DFT results

C₄Cr₄Mo₂NbZr (space group I4mm), P = 2.5 GPa / HISS / average volume per atom: 11.1 Å^3/atom
Ca₂EuSn₄ (space group Immm) / BEEF-vdW / average volume per atom: 32.2 Å^3/atom
AsCa₂PPbSn (space group P4mm), biaxial ε_∥ = +3%, (001) plane / HSE06 hybrid DFT / average volume per atom: 28.7 Å^3/atom
ordered Al₀.₂In₀.₈Sb₀.₆As₀.₄ (space group R3m) / PET-OMat-S (machine-learned potential) / average volume per atom: 32.4 Å^3/atom
AgBSe₂ (space group C2/c) / DFT (PBEsol) / average volume per atom: 18.1 Å^3/atom
USbSe (space group P4/nmm) / HSE06 hybrid DFT / average volume per atom: 26.4 Å^3/atom; vs expt.: volume 25.20 Å³/atom (diffraction)
AsB₄Ga₂In₂P₇ (space group P1), ordering with P1 symmetry, 17% of pairs unlike / DFT (PBEsol) / average volume per atom: 16.6 Å^3/atom
PdSi₃Ta₃ (space group C2/m) / DFT (PBEsol) / average volume per atom: 15.1 Å^3/atom
AgCuGa₂W₄ (space group Pm), biaxial ε_∥ = +3%, (001) plane / HSE06 hybrid DFT / average volume per atom: 16.1 Å^3/atom
BaGe₃O₄ (space group P-62c), biaxial ε_∥ = +2.4%, (10-10) plane / DFT (PBEsol) / average volume per atom: 17.0 Å^3/atom
Co₂FeNi₄Pd (space group P-4m2) / EAM (force field) / average volume per atom: 11.6 Å^3/atom
nickel orthosilicate (space group Fd-3m), uniaxially strained by -0.5% along [111] / rigid-ion Morse (force field) / average volume per atom: 9.4 Å^3/atom; vs expt.: unstrained Ni2SiO4 (Fd-3m): volume 9.30 Å³/atom (293 K, diffraction)